{"compound": "magnesium metavanadate", "space_group": "C2/m", "method": "r2SCAN0", "remark": "doubtful: this method may have relaxed the cell to another structure than the given one", "calculated band gap [eV]": 5.17}
{"compound": "In2Ga5P3Bi4", "space_group": "R3m", "method": "DFT-LDA", "calculated band gap [eV]": 0.00}
{"compound": "Hf2V3Cu", "space_group": "R-3m", "method": "HSE06 hybrid DFT", "calculated band gap [eV]": 0.00}
{"compound": "MgHf2In", "space_group": "C2/m", "method": "r2SCAN meta-GGA", "calculated band gap [eV]": 0.00}
{"compound": "K2V2Br5Cl", "space_group": "Amm2", "system": "keeping the Rb2V2Br5Cl lattice", "method": "HSE06 hybrid DFT", "calculated band gap [eV]": 3.25}
{"compound": "Li2ScTlS2Se2", "space_group": "P1", "system": "under uniaxial strain of -0.75% in the [010] direction", "method": "r2SCAN meta-GGA", "calculated band gap [eV]": 1.85}
{"compound": "Pt5Ni", "space_group": "Amm2", "method": "DFT-LDA", "calculated band gap [eV]": 0.00}
{"compound": "ordered Ba0.5Sr0.5Si2", "space_group": "F-43m", "system": "keeping the BaSrAl4 lattice", "method": "MS-PBEl", "calculated band gap [eV]": 0.41}
{"compound": "NdFeSi3", "space_group": "Fmm2", "method": "r2SCAN+SOC", "calculated band gap [eV]": 0.00}
{"compound": "scandium tantalate", "space_group": "I41md", "system": "keeping the IrTaO4 lattice", "method": "r2SCAN meta-GGA", "calculated band gap [eV]": 3.83}
{"compound": "tellurium trioxide", "space_group": "R-3c", "method": "r2SCAN0+SOC", "calculated band gap [eV]": 4.00, "expt.": "band gap = 3.25 eV (VF3-type rhombohedral (phase I, beta-TeO3), powder)"}
{"compound": "ScMoN3", "space_group": "Ama2", "system": "+1.5% (100) biaxial strain", "method": "DD-RSH-CAM", "calculated band gap [eV]": 1.90}
{"compound": "Hf2TiCN2", "space_group": "I4/mmm", "system": "keeping the Hf2ZrCN2 lattice", "method": "DFT-LDA", "calculated band gap [eV]": 0.00}
{"compound": "La2PtCu", "space_group": "Amm2", "system": "under biaxial strain of -3.6% in the (100) plane, other dimensions fixed", "method": "DFT-LDA", "calculated band gap [eV]": 0.00}
{"compound": "MoGeO2", "space_group": "R-3m", "system": "-3% uniaxial deformation along [11-20], cell otherwise fixed", "method": "rMS-RPBEl", "calculated band gap [eV]": 0.00}
{"compound": "ordered Si0.5Sn0.25Ge0.25", "space_group": "Cc", "system": "under uniaxial strain of -1% in the [001] direction", "method": "HSEsol", "calculated band gap [eV]": 0.82}
{"compound": "SbNTe", "space_group": "P21/c", "system": "+3% biaxial strain in the (001) plane", "method": "GW (G0W0@r2SCAN)", "calculated band gap [eV]": 1.63}
{"compound": "KCu2As2", "space_group": "I4/mmm", "method": "HSE06 hybrid DFT", "calculated band gap [eV]": 0.00}
{"compound": "Cs5CuSbAs", "space_group": "R3m", "method": "HSE06 hybrid DFT", "calculated band gap [eV]": 1.39}
{"compound": "wurtzite zinc(II) sulfide", "space_group": "P63mc", "system": "-4.5% uniaxial deformation along [1-100], cell otherwise fixed", "method": "HSE06 hybrid DFT", "calculated band gap [eV]": 3.48, "expt.": "unstrained ZnS (2H, P63mc): band gap = 3.91 eV (2 K, gap at Gamma)"}
{"compound": "zirconium tungstate", "space_group": "P-3m1", "method": "HSE06+D3", "calculated band gap [eV]": 5.04, "expt.": "ZrW2O8 (P213): band gap = 4.0 eV (powder)"}
{"compound": "Zn2SiO4", "space_group": "I-42m", "system": "+0.5% uniaxial strain along [001]", "method": "PBE0", "calculated band gap [eV]": 5.31, "expt.": "unstrained Zn2SiO4 (willemite, R-3): band gap = 5.4 eV"}
{"compound": "Nb3Au", "space_group": "Pm-3n", "system": "+1.5% (111) biaxial strain", "method": "HSE06 hybrid DFT", "calculated band gap [eV]": 0.00, "expt.": "unstrained Nb3Au (A15, Pm-3n): band gap = 0 eV (a metal, no gap)"}
{"compound": "In2Ga5P3As4", "space_group": "R3m", "method": "HSE06 hybrid DFT", "calculated band gap [eV]": 0.98}